First-principles data

At the PBEsol level, IrSnTe (P21/c) (-1.5% biaxial strain in the (001) plane) shows a volume of 21.8 Å³/atom. At the OFR2 level, Sc2O2S (scandium oxysulfide) (Immm) shows a volume of 15.5 Å³/atom. Experiment gives Sc2O2S (P63/mmc) a volume of 13.43 Å³/atom (diffraction). According to HSEsol, Cd2 N2 Sr1 (P-3m1) has a volume of 15.9 Å³/atom. According to PET-OMat-S (machine-learned potential), AuAl (P-6m2) has a volume of 19.0 Å³/atom.